Simulation summary

Rb2AuSb (Cmcm); r2SCAN+rVV10; magnetic moment: 0.0 μB/atom
F7 In1 Lu1 Rb1 (P6_3, No. 173); HSE06; calculated lowest direct bandgap: 7.71 eV
TiWC2 (P63/mmc), ion: C, by: vacancy; the learned potential PET-MAD (on structures that it relaxed and DFT didn't); MLIP energy barrier for carbon migration via the vacancy mechanism: 3.95 eV; 3D percolation barrier for carbon vacancy hopping, computed with a machine-learning force field (MLFF): 4.38 eV
cobalt trifluoride (Cmmm, No. 65); HSE06; volume per atom: 14 Å³/atom; vs observed: CoF3 (R-3c): volume = 12.09 Å³/atom (diffraction)
Ni1 O6 Sc1 Sr3 (R-3c, No. 167); r²SCAN; heat of formation: -2.8 eV atom⁻¹
Au1 Cl6 Tl1 (F-43m, No. 216); r²SCAN; shear elastic modulus: 4 GPa; Young's modulus: 12 GPa
F4 O1 Rb2 Tc1 (Cmcm, No. 63), element: Tc; r2SCAN+U+V; average U value from linear response theory with r²SCAN: 4.10 eV; mean extended Hubbard parameter V for metal–ligand pairs (r2SCAN, linear response): 1.10 eV
Zr2Te3Cl4 (Cm); HSE06; calculated energy gap: 1.9 eV
O7 Rb4 V2 (C2/m, No. 12); r²SCAN; mass per unit volume: 3.57 g/cm3; decomposition energy (negative if stable): 25 meV atom⁻¹; cohesive energy per atom: 4.91 eV atom⁻¹
calcite-type gallium borate (R-3c, No. 167); PBEsol, fully quasi-harmonic; fully quasi-harmonic average linear thermal expansivity at room temperature using the PBEsol functional: 6.5 ppm/K
Mg3 O4 V1 (P2/c, No. 13); r²SCAN; heat of formation: -2.8 eV atom⁻¹
As2 Ca1 Ir2 Na1 (P2_1, No. 4), no spin; r²SCAN; heat of formation: -0.6 eV atom⁻¹
Cl4 Mn1 Rb1 (P2_1/c, No. 14); r2SCAN+U; calculated energy gap: 1.3 eV
Ca6 Li7 (R-3m, No. 166); r2SCAN+rVV10; magnetic moment: 0.0 μB/atom
norsethite-type barium manganese carbonate (R-3m, No. 166); r²SCAN; heat of formation: -2.1 eV atom⁻¹
TiTaGaC (R3m); r²SCAN; volume per atom: 14 Å³/atom
LiLuP2Se6 (P-31c); r2SCAN+rVV10; mass per unit volume: 4.83 g/cm3; decomposition energy (negative if stable): -38 meV atom⁻¹; cohesive energy per atom: 3.81 eV atom⁻¹
YbCuTeF (P4/nmm); HSE06; calculated lowest direct bandgap: 2.42 eV
W4CrGaB2 (I4/mcm), no spin; r²SCAN; volume per atom: 12 Å³/atom
cesium sulfide (P6_3/mmc, No. 194); HSE06+D3; volume per atom: 42 Å³/atom; vs observed: Cs2S (Pnma): volume = 39.93 Å³/atom (diffraction)
Li3 S4 V1 (I-42m, No. 121); the RPA on the volume (on PBEsol's orbitals); V_RPA: 20.49 Å³/atom
Be2 Ta1 (P6_3/mmc, No. 194); r²SCAN; heat of formation: -0.2 eV atom⁻¹
Ge1 Li1 Sc2 Si1 (Cmmm, No. 65); PBE; calculated energy gap: 0.0 eV
Ba2CrRuO6 (P-3m1); r²SCAN; volume per atom: 14 Å³/atom